At the TPSS level, ordered Mg0.5Hg0.5WO4 (No. 3) (remark: doubtful) shows a mean electron mass of 1.68 electron masses.
According to mBJ, Pb2ZrSnO6 (Pmm2) (+1.5% uniaxial strain along [100], other dimensions held) (remark: doubtful) has a hole mass (harmonic mean over directions) of 1.201 m_e.
According to PET-OMat-S+D3(BJ) (machine-learned potential), Cd2V2O7 (Fd-3m) has a lowest optical phonon at the zone centre (negative if imaginary) of -324.5 cm⁻¹.
At the PBEsol level, GeTe4V2 (No. 119) shows a density of 6.516 g/cm³, a mean distance to the nearest neighbour of 2.724 Å, a lattice constant a of 5.578 Å, a lattice constant c of 11.22 Å and a mean distance from the V site to its 6 nearest neighbours of 2.765 Å.
At the PBEsol level, ordered Ge1.5Si1.5N4 (No. 6) (+1.5% shear deformation between [100] and [010]) shows a hole mass (harmonic mean over directions) of 1.214 m_e, an energy relative to the unstrained cell of 0.596 meV/atom and a shear stress of 1.117 GPa.
According to PBEsol, Ga6Se7 (No. 11) (remark: doubtful: it includes the strain energy of another functional's geometry) has an energy of formation of -0.40 eV per atom.
At the r²SCAN level, Ag2Cu4GaSn (No. 38) ((010) biaxial strain, ε = +2%) shows a volume of 14.8 Å³ per atom.
At the PET-MAD-S 1.6 (machine-learned potential) level, Mo5N8Ti3 (No. 25) (uniaxially strained by +3% along [001]) shows a volume of 10.1 Å³ per atom.
According to PET-MAD-S 1.6+D3(BJ) (machine-learned potential), AsBrZn2 (No. 3) ((001) biaxial strain, ε = +1.6%) has a volume of 23.3 Å³ per atom.
According to PBEsol, O6Sr3Te (No. 148) has a hole mass (harmonic mean over directions) of 1.987 m_e, a shear modulus (Hill average) of 41.91 GPa, a Young's modulus (Hill average) of 110.5 GPa, a Poisson's ratio (Hill average) of 0.319 and a longitudinal speed of sound in a polycrystal of 5.385 km/s.
At the r²SCAN level, monoclinic B3Ni4 shows a density of states within about 0.4 eV of the Fermi level of 0.422 states/eV per atom.
At the PBEsol level, ThCr2Si2-type Co2LaP2 (ferromagnetic order) (remark: doubtful) shows a net moment of 0.17 μB per atom. When Co2LaP2 (tetragonal, I4/mmm) is measured, the saturation moment per atom is 0.156 μB (magnetic measurement).
According to PBEsol, Cu3Au-type Au3Li (fixed NiAu3 cell) has a bulk modulus of 151 GPa.
According to GFN1-xTB (tight binding), Si6CGe5 (P3m1) (at 6 GPa) has a volume of 19.8 Å³ per atom.
According to GFN1-xTB (tight binding), nevskite (BiSe) ((0001) biaxial strain, ε = +0.8%) has an energy relative to the unstrained cell of 0.757 meV/atom and a mean in-plane stress, positive in tension of 0.570 GPa.
According to PBE, Mo2SeTe3 (P3m1) (-1.5% biaxial strain in the (0001) plane) has a mean electron mass of 0.44 electron masses.
According to PBEsol, HgCoOSe (P3m1) (remark: not the ground state) has a density of states within about 0.2 eV of the Fermi level of 0.783 states/eV per atom, a mean Fermi velocity of 3.806 10⁵ m/s and a spin polarisation near the Fermi level of 4.54 %.
At the PET-OMAD-S (machine-learned potential) level, chalcopyrite As2SiZn shows a shear modulus (Hill average) of 43.70 GPa, a Young's modulus (Hill average) of 108.8 GPa, an elastic constant C11 of 111.1 GPa, an elastic constant C12 of 50.94 GPa, an elastic constant C13 of 52.00 GPa and an elastic constant C33 of 108.5 GPa.
At the PBEsol level, ordered RuGe0.5Si0.5 (No. 31) ((001) biaxial strain, ε = -0.5%) shows a longest distance from Ru to its first shell of neighbours of 2.522 Å and a strain normal to the (001) plane of 0.427 %.
At the PET-OMat-S (machine-learned potential) level, CNbTa (No. 156) (33% unlike-species pairs, P3m1 ordering) shows a volume of 14.1 Å³ per atom.
According to PBEsol, monoclinic HNaO ((010) biaxial strain, ε = +2.25%) (remark: without LO-TO splitting) has a top optical phonon of 3674 cm⁻¹.
At the LDA level, anti-CdCl2-type Cs2O (No. 166) (+2.4% biaxial strain in (0001), no Poisson relaxation) shows an energy relative to the unstrained cell of 4.379 meV/atom and a mean in-plane stress, positive in tension of 0.897 GPa.
At the PET-OMat-S (machine-learned potential) level, HfSi4WZr2 (No. 6) shows a bulk modulus of 159 GPa.
According to PBE, MoP (P-6m2) (-3% biaxial strain in the (10-10) plane) (remark: without LO-TO splitting) has a top optical phonon of 425 cm⁻¹. When unstrained MoP (P-6m2) is measured, the highest zone-centre phonon is 409 cm⁻¹ (single crystal, Raman at room temperature).